First-principles data

[PET-OMat-S (machine-learned potential)] ZnS in P63mc, started as P63mc (form 1): V/N = 20.2 Å³/atom [experiment: ZnS (4-layer polytype, P63mc): volume 19.81 Å³/atom (diffraction)]
[DFT-PBE] W2MoSi6 in C222, +1.6% biaxial strain in the (100) plane: V/N = 14.0 Å³/atom
[PBE+D3(BJ)] NbTa2ReS8 in P3m1: formation enthalpy = -0.98 eV atom⁻¹
[HSE06@PBE] MgZnO2 in Pmm2, ordered, space group P-4m2: calculated band gap = 3.74 eV [experiment: MgZnO2 (alloy, P63mc): band gap 4.5 eV (film)]
[GW (G0W0 from PBE)] PbFCl-type YOCl, biaxial ε_∥ = +4.5%, (110) plane: calculated band gap = 6.36 eV
[DFT-PBEsol] α-Mg3Bi2 in P-3m1 (remark: doubtful): single-crystal elastic constant C44 = 14.94 GPa, Poisson's ratio (Voigt–Reuss–Hill average) = 0.320, longitudinal wave velocity of the polycrystalline aggregate = 3.198 km/s, transverse acoustic velocity v_T in polycrystalline form = 1.646 km/s, Debye temperature derived from elastic moduli = 181.8 K [experiment: longitudinal speed of sound 3.12 km/s (polycrystal, resonant ultrasound spectroscopy), transverse speed of sound 1.522 km/s (polycrystal, resonant ultrasound spectroscopy), Debye temperature 175 K (single crystal, calorimetric, T^3 term of low-temperature heat capacity)]
[hybrid DFT (HSE06)] 2H-WSSe: calculated band gap = 1.29 eV [experiment: WSSe (P3m1): optical gap 1.84 eV (film, 1 layer, photoluminescence band centre)]
[PET-OMAD-S (machine-learned potential)] ScTaC2 in R-3m, biaxial ε_∥ = +1.6%, (0001) plane: lowest ω_opt(Γ) (< 0 if imaginary) = 185.1 cm⁻¹
[DFT-PBE] Ta3NbC4 in Pmm2, on the lattice of Ta3NbN4: density of states within about 0.2 eV of the Fermi energy = 0.754 states/eV per atom
[GW (G0W0 from PBE)] HfTi3O8 in C2/m, +2.25% shear strain between [100] and [010] (remark: doubtful: differences from other cells or methods may come from unequal k-meshes, smearings or other settings): calculated smallest direct gap = 3.334 eV
[PET-OMat-S (machine-learned potential)] MnFeCo3Ni3 in Pmm2: lowest ω_opt(Γ) (< 0 if imaginary) = 149.7 cm⁻¹
[DFT-PBEsol] Co3Ni2Si10 in Immm, biaxial ε_∥ = -1.5%, (001) plane: cell parameter a = 3.707 angstrom, unit cell dimension b = 5.253 angstrom, c-axis length = 19.06 angstrom, theoretical density = 5.146 g cm⁻³, average nearest-neighbor distance ⟨d_NN⟩ = 2.280 angstrom, shortest Co–neighbor distance in the first coordination shell = 2.270 angstrom